[r²SCAN+rVV10] C22H32N12O10Zn in P-1: volume per atom = 8.6 Å^3/atom
[r²SCAN] AgCuYLa in F-43m, No. 216: volume per atom = 24.4 Å^3/atom
[r²SCAN] indium(III) sulfide in R-3, No. 148: volume per atom = 23.1 Å^3/atom; vs measured: In2S3 (R-3c): volume 21.83 Å³/atom (diffraction)
[r²SCAN] iron diboride in Pmmn, No. 59: volume per atom = 7.6 Å^3/atom; vs measured: FeB2 (P6/mmm): volume 8.12 Å³/atom (diffraction)
[r²SCAN] MgGa12Al6 in R-3m: volume per atom = 18.4 Å^3/atom
[r²SCAN+rVV10] IrLa6S5 in C2/m, No. 12: volume per atom = 25.7 Å^3/atom
[r²SCAN] Pu3YBa4O12 in Im-3m, No. 229: volume per atom = 16.7 Å^3/atom
[r²SCAN] CrFe2Pd8 in C2/m: volume per atom = 14.5 Å^3/atom
[r²SCAN] Al2GaCu5 in I4/mmm, No. 139: volume per atom = 12.5 Å^3/atom
[r²SCAN] Ag6YO8Cl in Fm-3m, No. 225: volume per atom = 15.1 Å^3/atom
[r²SCAN] InAg8Cu2 in C2/m, No. 12: volume per atom = 16.7 Å^3/atom
[r²SCAN] BaSrRhO3 in C2/m: volume per atom = 16.1 Å^3/atom
[r²SCAN+U] CuSmCaO3Cl in P4/nmm, No. 129: volume per atom = 14.6 Å^3/atom
[r²SCAN+rVV10] HgCuAg2Cl6 in P1, No. 1: volume per atom = 22.9 Å^3/atom
[r²SCAN] RhTa2Si2 in C2/m, No. 12: volume per atom = 14.9 Å^3/atom
[r²SCAN] In3AuSc6 in P2_1/m, No. 11: volume per atom = 22.3 Å^3/atom
[r²SCAN+rVV10] Zr6FeCl14 in Cmce, No. 64: volume per atom = 25.6 Å^3/atom
[r²SCAN] Nb3GeB in Cmcm, No. 63: volume per atom = 15.3 Å^3/atom
[r²SCAN+U] BiCrSe3O9 in P2_12_12_1, No. 19: volume per atom = 14.9 Å^3/atom
[r²SCAN] Zn2Ti8C3N3 in P-3m1, No. 164: volume per atom = 11.6 Å^3/atom
[r²SCAN] CuNi in Cmmm, No. 65: volume per atom = 10.9 Å^3/atom
[r²SCAN] AlNi14Si in P4/mmm, No. 123: volume per atom = 10.6 Å^3/atom
[r²SCAN+rVV10] KGaThCl6 in P-31c: volume per atom = 32.3 Å^3/atom
[r²SCAN+rVV10] PtLiCsCl6 in P312, No. 149: volume per atom = 29.5 Å^3/atom